compound & space group & system & functional & remark & result & experimental value \\
\hline
Cd$_2$Hg$_2$SSe$_3$ & P3m1 & - & DFT (PBEsol) & - & bulk modulus B 53 GPa & - \\
Ba$_2$SnOS$_3$ & Immm & - & MS-PBEl & - & calculated lowest direct band-gap energy E$_{dir}$ 1.004 eV & - \\
SnSi$_7$ & R3m & - & DFT (r2SCAN) & doubtful & lattice thermal conductivity κ$_L$ along c at 300 K 20.95 W/mK & - \\
CdGaAlSSe$_3$ & P1 & -2% biaxial strain in the (001) plane & hybrid DFT (HSE06) & - & mean atomic volume 25 Å^3/atom & - \\
PbBiF$_5$ & C2/c & - & DFT (r2SCAN) & - & electron effective mass 0.57 mₑ & - \\
MgZn$_4$SeTe$_4$ & R3m & - & hybrid DFT (HSE06) & - & calculated lowest direct band-gap energy E$_{dir}$ 1.719 eV & - \\
thorium(IV) oxide & Fm$\bar{3}$m & -2.25% uniaxial strain along [111] & DFT (r2SCAN) & - & calculated lowest direct band-gap energy E$_{dir}$ 4.995 eV & unstrained ThO2 (fluorite (cubic), Fm-3m): band gap 5.4 eV (single crystal, spectroscopic ellipsometry) \\
AuZnGa & P$\bar{6}$2m & - & PET-OMat-S (machine-learned potential) & - & C44 2.83 GPa; VRH Poisson's ratio 0.457; polycrystalline longitudinal sound velocity 2.650 km/s; polycrystalline shear wave velocity 0.744 km/s; Debye temperature from elastic wave velocities 97.61 K & - \\
dicalcium cuprate & Immm & +0.5% uniaxial strain along [001] & TPSS & - & calculated energy band gap 0.0 eV & unstrained Ca2CuO3 (Immm): band gap 1.7 eV (electron spectroscopy) \\
HfNb$_3$PtIn & P1 & - & DFT (PBEsol) & - & Debye temperature from elastic wave velocities 255.5 K & - \\
rock-salt hafnium(IV) carbide & Fm$\bar{3}$m & - & DFT (r2SCAN) & - & mean atomic volume 12 Å^3/atom & - \\
RhNiCu & P3m1 & - & WC & - & total magnetic moment per atom 0.4 Bohr magnetons per atom & - \\
Rb$_2$SrSn$_2$Se$_4$ & C2/m & - & PET-MAD-S 1.6 (machine-learned potential) & - & bulk modulus B 21 GPa & - \\
chalcopyrite zinc silicon nitride & - & at 10 GPa & CAM-B3LYP & - & calculated lowest direct band-gap energy E$_{dir}$ 8.025 eV & - \\
Li2Ca2PAs & P-6m2 & - & DFT (r2SCAN) & - & formation energy per atom -1.2 eV atom⁻¹ & - \\
KAgO$_2$ & C2/c & - & r2SCAN+D3(BJ) & - & lowest optical phonon frequency at Γ (imaginary shown as negative) 101.0 cm-1; relative permittivity ε$_r$ (electronic contribution, averaged over directions) 3.827; static refractive index n(0) averaged over directions 1.956 & - \\
MgNiO$_2$ & Pmmm & -4.5% uniaxial strain along [001], other dimensions held & PBEsol+U & - & total magnetic moment per atom 0.0 Bohr magnetons per atom & - \\
TaSiSb & P4/nmm & - & MACE-MPA-0 (machine-learned potential) & - & formation energy per atom -0.3 eV atom⁻¹ & - \\
In$_3$AlN$_4$ & P$\bar{4}$3m & - & DFT-LDA & - & calculated energy band gap 0.5 eV & - \\
NbRh$_2$ & P6$_3$/mmc & - & SevenNet-0 (machine-learned potential) & - & C44 13.58 GPa; VRH Poisson's ratio 0.448; polycrystalline longitudinal sound velocity 4.946 km/s; polycrystalline shear wave velocity 1.514 km/s; Debye temperature from elastic wave velocities 205.6 K & - \\
Na$_2$TlBiI$_6$ & R3 & - & PET-OMat-S (machine-learned potential) & - & mean atomic volume 44 Å^3/atom & - \\
MgCd2STe2 & P3m1 & - & PBEsol+SOC & - & mean atomic volume 30 Å^3/atom & - \\
In$_2$AsPSe$_8$ & P1 & - & PET-MAD-S 1.6+D3(BJ) (machine-learned potential) & - & bulk modulus B 17 GPa & - \\
TiWAl & I4mm & - & DFT (r2SCAN) & - & average DOS within approximately ±0.2 eV of the Fermi level 0.958 states/eV per atom; average v$_F$ 2.522 10⁵ m/s; isotropically averaged Drude plasma energy 3.567 eV; ω$_p$ (basal plane) 4.128 eV; free-carrier plasma energy in the c direction 2.023 eV; ⟨ρλ⟩ (orientational average) 11.49 10⁻¹⁶ Ω m² & - \\